DFT results

compound	symmetry	measured	method	cell volume per atom [A^3/atom]
TiSn₂O₄	P4₂/mbc, tetragonal	-	r2SCAN	15.4
SrThIr	Cmcm	-	r2SCAN+rVV10	32.1
InAlS₃	Cc, monoclinic	-	r2SCAN	23.7
La2CuGaSi	Cmcm	-	r2SCAN	23.9
Mg2Zr5C4N2	P-3m1	-	r2SCAN	13.7
BaSnSi3O9	P-6c2	volume 13.77 Å³/atom (diffraction)	r2SCAN	13.9
wolframite-type MgMoO4	P2/c	MgMoO4 (C2/m): volume 13.23 Å³/atom (293 K, diffraction)	r2SCAN+rVV10	10.8
NaRu₂P₂	I4/mmm, tetragonal	-	r2SCAN+rVV10	15.3
HfGeSe	P4/nmm, tetragonal	volume 18.61 Å³/atom (diffraction)	r2SCAN	18.8
Ta₃S₂	P2/c, monoclinic	Ta3S2 (Aem2): volume 18.05 Å³/atom (diffraction)	r2SCAN	18.5
Y₃PtTeI₂	R3m, rhombohedral	-	r2SCAN+rVV10	30.9
Zr₃Mn₃SiAs₂	P6̄2m, hexagonal	-	r2SCAN	16.6
Mg₂Pt₃Ge	R3̄m, rhombohedral	-	r2SCAN	16.6
TbNiHg	Cmcm, orthorhombic	-	PBEsol	19.5
Re₃B	Cmcm, orthorhombic	volume 12.21 Å³/atom (diffraction)	PBEsol	12.2
CaPd₆Bi	P4/mmm, tetragonal	-	r2SCAN	17.1